{"compound": "HfAl2O5", "space_group": "Pbam, no. 55", "method": "r²SCAN", "volume [Å³ per atom]": 9.6}
{"compound": "InLi3GeSe5", "space_group": "Pna21, no. 33", "method": "r²SCAN", "volume [Å³ per atom]": 24.9}
{"compound": "Y4C3", "space_group": "I-43d", "method": "r²SCANh", "volume [Å³ per atom]": 17.4}
{"compound": "Sn4Ti5", "space_group": "P63/mcm, no. 193", "method": "r²SCAN", "volume [Å³ per atom]": 19.1}
{"compound": "Gd6MoO12", "space_group": "R-3", "method": "r²SCAN", "volume [Å³ per atom]": 14.1}
{"compound": "YScCu5Be2Al3", "space_group": "C2", "method": "r²SCAN", "volume [Å³ per atom]": 14.3}
{"compound": "beryllium aluminate", "space_group": "Fd-3m, no. 227", "method": "LDA", "volume [Å³ per atom]": 7.9, "measured": "BeAl2O4 (Pnma): volume 8.14 Å³/atom (diffraction)"}
{"compound": "TaSc6Te7I7", "space_group": "R32, no. 155", "method": "r²SCAN+D4", "volume [Å³ per atom]": 35.0}
{"compound": "TaHfTe", "space_group": "P4/nmm, no. 129", "method": "r²SCAN+rVV10", "volume [Å³ per atom]": 22.9}
{"compound": "CdSb32O47", "space_group": "P1, no. 1", "method": "r²SCANh", "volume [Å³ per atom]": 17.7}
{"compound": "Cu10Ag12Li12Se3I32", "space_group": "P2, no. 3", "method": "r²SCAN+rVV10", "volume [Å³ per atom]": 32.2}
{"compound": "B1 erbium arsenide", "method": "r²SCAN", "volume [Å³ per atom]": 23.7, "measured": "volume 23.54 Å³/atom (diffraction)"}